First-principles data

ordered Si0.5Sn0.5 (Pmna, No. 53), point defect Ga_Sn, 1 in 16; r2SCAN meta-GGA; lattice parameter a 4.113 angstrom; unit cell dimension b 8.517 angstrom; length of lattice vector c 5.985 angstrom; mean dopant–neighbour distance over the 4 closest atoms 2.573 angstrom; per-atom volume change ΔV/V0 -1.656 %
Zr4SnSe5Te5 (P3m1), Bi substituting for Te (site 5 of 5), 1 in 15; r2SCAN+D3(BJ); lattice parameter a 3.885 angstrom; length of lattice vector c 32.61 angstrom; mean dopant–neighbour distance over the 3 closest atoms 3.053 angstrom; per-atom volume change ΔV/V0 -0.115 %
LuSeH (P-6m2, No. 187); r2SCAN meta-GGA; lattice parameter a 3.744 angstrom; length of lattice vector c 3.842 angstrom; density 9.079 g cm⁻³; mean nearest-neighbour distance 2.405 angstrom; mean interatomic distance between selenium and its 12 nearest neighbouring atoms 2.892 angstrom; vs expt.: a = 3.747 Å
TiTaC2 (titanium tantalum carbide) (P4/mmm, No. 123); r2SCAN meta-GGA; lattice parameter a 3.118 angstrom; length of lattice vector c 4.400 angstrom
K2ScBiTe4 (P2/m), Se substituting for Te (next to 2 Bi, 3 K and 1 Sc), 1 in 16; r2SCAN meta-GGA; lattice parameter a 7.720 angstrom; unit cell dimension b 4.416 angstrom; length of lattice vector c 8.511 angstrom; mean dopant–neighbour distance over the 6 closest atoms 3.190 angstrom; per-atom volume change ΔV/V0 -1.155 %
intermetallic YCu2Ga2 (P4/nmm, No. 129); r2SCAN meta-GGA; lattice parameter a 4.072 angstrom; length of lattice vector c 10.13 angstrom
Ag2TeI4 (I4/m); r2SCAN meta-GGA; lattice parameter a 8.201 angstrom; length of lattice vector c 7.759 angstrom; density 5.415 g cm⁻³; mean nearest-neighbour distance 2.886 angstrom; shortest nearest-neighbor distance 2.868 angstrom
ZrTaIr2Si2 (zirconium tantalum iridium silicide) (P2_1/m, No. 11), point defect Mo_Ta, 1 in 4; r2SCAN meta-GGA; lattice parameter a 6.463 angstrom; unit cell dimension b 3.872 angstrom; length of lattice vector c 7.309 angstrom; mean dopant–neighbour distance over the 15 closest atoms 2.960 angstrom; per-atom volume change ΔV/V0 -0.494 %
gamma-ZrH (P42/mmc), Hf substituting for Zr, 12.5% Hf; r2SCAN meta-GGA; lattice parameter a 3.244 angstrom; length of lattice vector c 4.945 angstrom; mean dopant–neighbour distance over the 4 closest atoms 2.016 angstrom; per-atom volume change ΔV/V0 -0.836 %
MAX-phase niobium gallium carbide, point defect S_C, 1 in 8; r2SCAN meta-GGA; lattice parameter a 3.189 angstrom; length of lattice vector c 13.45 angstrom; mean dopant–neighbour distance over the 6 closest atoms 2.327 angstrom; per-atom volume change ΔV/V0 2.429 %
Ca4PtBiO (calcium platinum bismuth oxide) (I4mm, No. 107); r2SCAN meta-GGA; lattice parameter a 4.630 angstrom; length of lattice vector c 16.05 angstrom
MgCd5Se6 (magnesium cadmium selenide) (R3, No. 146), point defect As_Se (site 2 of 4), 1 in 12; r2SCAN meta-GGA; lattice parameter a 7.446 angstrom; length of lattice vector c 21.30 angstrom; mean dopant–neighbour distance over the 4 closest atoms 2.602 angstrom; per-atom volume change ΔV/V0 -0.118 %
Ca2PtO4 (Pbam); HSE06 hybrid DFT; lattice parameter a 5.719 angstrom; unit cell dimension b 9.544 angstrom; length of lattice vector c 3.205 angstrom
ordered Ba0.75Ca0.25Te (P2/c, No. 13), point defect Se_Te (next to 4 Ba and 2 Ca), 12.5% Se; HSE06 hybrid DFT; lattice parameter a 8.385 angstrom; unit cell dimension b 9.690 angstrom; length of lattice vector c 8.378 angstrom; mean dopant–neighbour distance over the 6 closest atoms 3.321 angstrom; per-atom volume change ΔV/V0 -2.031 %
Ca4Bi6O13 (Pm), Ba substituting for Ca, 1 in 8; HSE06 hybrid DFT; lattice parameter a 7.258 angstrom; unit cell dimension b 17.71 angstrom; length of lattice vector c 6.018 angstrom; mean dopant–neighbour distance over the 7 closest atoms 2.673 angstrom; per-atom volume change ΔV/V0 2.671 %
Sn6GeSi5 (Pm, No. 6), point defect Sb_Si (site 3 of 5), 1 in 10; r2SCAN meta-GGA; lattice parameter a 7.440 angstrom; unit cell dimension b 4.340 angstrom; length of lattice vector c 10.46 angstrom; mean dopant–neighbour distance over the 4 closest atoms 2.731 angstrom; per-atom volume change ΔV/V0 2.808 %
Ga2S2Te (I4_1md, No. 109), point defect In_Ga, 1 in 12; HSE06 hybrid DFT; lattice parameter a 7.203 angstrom; length of lattice vector c 10.36 angstrom; mean dopant–neighbour distance over the 4 closest atoms 2.562 angstrom; per-atom volume change ΔV/V0 1.871 %
FeAsP (P2/m, No. 10); r2SCAN meta-GGA; lattice parameter a 5.089 angstrom; unit cell dimension b 2.801 angstrom; length of lattice vector c 5.804 angstrom; density 6.495 g cm⁻³; mean nearest-neighbour distance 2.297 angstrom; mean interatomic distance between phosphorus and its 4 nearest neighbouring atoms 2.306 angstrom
RbKSb2S4 (C2), Ge substituting for Sb (site 2 of 2), 1 in 8; HSE06 hybrid DFT; lattice parameter a 8.921 angstrom; unit cell dimension b 9.804 angstrom; length of lattice vector c 6.856 angstrom; mean dopant–neighbour distance over the 4 closest atoms 2.409 angstrom; per-atom volume change ΔV/V0 -0.176 %
Sn5Se7 (tin selenide) (C2/m, No. 12), point defect Bi_Sn (site 3 of 3), 20% Bi; r2SCAN meta-GGA; lattice parameter a 13.60 angstrom; unit cell dimension b 4.044 angstrom; length of lattice vector c 12.56 angstrom; mean dopant–neighbour distance over the 3 closest atoms 2.839 angstrom; per-atom volume change ΔV/V0 -0.020 %
intermetallic Sr3Ga4 (Immm, No. 71); r2SCAN meta-GGA; lattice parameter a 4.328 angstrom; unit cell dimension b 4.786 angstrom; length of lattice vector c 19.48 angstrom; density 4.459 g cm⁻³; mean nearest-neighbour distance 2.886 angstrom; shortest nearest-neighbor distance 2.491 angstrom
CsVMo2O8 (P-3), W substituting for Mo, 1 in 6; r2SCAN meta-GGA; lattice parameter a 5.709 angstrom; length of lattice vector c 8.039 angstrom; mean dopant–neighbour distance over the 4 closest atoms 1.776 angstrom; per-atom volume change ΔV/V0 0.636 %
GaAl2PSb2 (Cm, No. 8), point defect Se_P, 1 in 6; r2SCAN meta-GGA; lattice parameter a 13.89 angstrom; unit cell dimension b 4.235 angstrom; length of lattice vector c 5.908 angstrom; mean dopant–neighbour distance over the 4 closest atoms 2.576 angstrom; per-atom volume change ΔV/V0 0.966 %
ordered Ta2.5Nb1.5CN (P3m1, No. 156), vanadium-for-Nb substitution (site 1 of 3), 1 in 12; r2SCAN meta-GGA; lattice parameter a 3.104 angstrom; length of lattice vector c 19.55 angstrom; mean dopant–neighbour distance over the 3 closest atoms 2.096 angstrom; per-atom volume change ΔV/V0 -0.677 %